Calculated properties

Compound & Symmetry & System & Theory & Remark & Result & experimental value \\
\hline
rhombohedral Ag1 Co1 Mn2 Sb2 & R3m & - & MACE-MPA-0 (machine-learned potential) & - & volume per atom 19.4 Å³/atom & - \\
trigonal In3 Ni2 & P$\bar{3}$m1 & under 6 GPa pressure & LDA & - & volume per atom 16.2 Å³/atom & In3 Ni2 (P-3m1) at ambient pressure: volume 17.65 Å³/atom (diffraction) \\
tetragonal Ba1 Ge1 P1 Pd2 & P4mm & - & PBEsol & - & bulk modulus 88 GPa & - \\
rhombohedral F2 I1 Na1 & R$\bar{3}$m & - & PBE+D3(BJ) & doubtful & harmonic average of the effective mass of holes over crystal directions 2.993 mₑ & - \\
monoclinic Cu5 Ni1 & C2/m & under biaxial strain of -2% in the (001) plane & WC & - & electronic density of states near the Fermi level (within about 0.2 eV) 0.410 states/eV per atom & - \\
trigonal As2 Ga3 N1 & P3m1 & - & LDA & - & electronic density of states near the Fermi level (within about 0.2 eV) 0.094 states/eV per atom; Hill shear modulus 41.28 GPa; VRH-averaged elastic modulus E 107.4 GPa; elastic stiffness constant C$_{11}$ 138.5 GPa; elastic stiffness constant C$_{12}$ 67.53 GPa; elastic stiffness constant C$_{13}$ 51.23 GPa & - \\
rhombohedral Cr1 Ni1 O3 & R3 & - & PBE & doubtful: the run may have ended in a false, metastable or unconverged electronic or spin state & electronic density of states near the Fermi level (within about 0.2 eV) 1.171 states/eV per atom & - \\
rhombohedral As2 Ga1 Sb1 & R3m & - & PBEsol & - & electronic density of states near the Fermi level (within about 0.2 eV) 0.214 states/eV per atom; avg. Fermi velocity v$_{F}$ 7.020 10⁵ m/s & - \\